Formula & Space group & Case & Method & Remark & Result & observed \\
\hline
tetragonal K2NaPO4 & I-4 & - & MGGAC & doubtful & mh* (harmonic average over directions) 8.311 m0 & - \\
tetragonal Sc4P3Se & I4/mmm & - & r²SCAN & - & formation enthalpy -1.80 eV/atom & - \\
tetragonal ZrCuAg2 & I-4m2 & - & r²SCAN-L & - & electronic density of states near the Fermi level (within about 0.2 eV) 0.833 states/eV per atom; Fermi velocity averaged over the Fermi surface 3.847 10⁵ m/s & - \\
orthorhombic TaW3Ag2 & Cmmm & - & rVV10 & doubtful: it includes the strain energy of another functional's geometry & formation enthalpy 0.36 eV/atom & - \\
rhombohedral InGa3P3Sb & R3m & +1% (0001) biaxial strain & r²SCAN & without LO-TO splitting & highest optical phonon frequency at Γ 362 cm⁻¹ & - \\
MgCuAl4 & C2/m & - & GGA-PBEsol & - & incompressibility 81 GPa & - \\
tetragonal LaAgO & P4/nmm & - & GGA-PBEsol & - & average volume per atom 20.5 Å3/atom & - \\
cubic CsO4Br & F-43m & - & HSE & - & crystal density 3.227 g/cm³; mean nearest-neighbor separation 1.926 Å; unit cell dimension a 8.290 Å; average distance from the Br site to its 4 nearest neighbors 1.617 Å & - \\
cubic Y6InBiO2 & Fm-3m & - & HSE & - & incompressibility 84 GPa & - \\
tetragonal TaTiRh4Al6 & I4/mmm & - & GGA-PBEsol & - & computed band gap 0.00 eV & - \\
MoP & P-6m2 & +1% biaxial strain in the (11-20) plane & HISS & - & computed band gap 0.00 eV & unstrained MoP (P-6m2): band gap = 0 eV (a metal, no gap) \\
rhombohedral NiHgF6 & R-3 & - & HSE & - & computed band gap 3.36 eV & - \\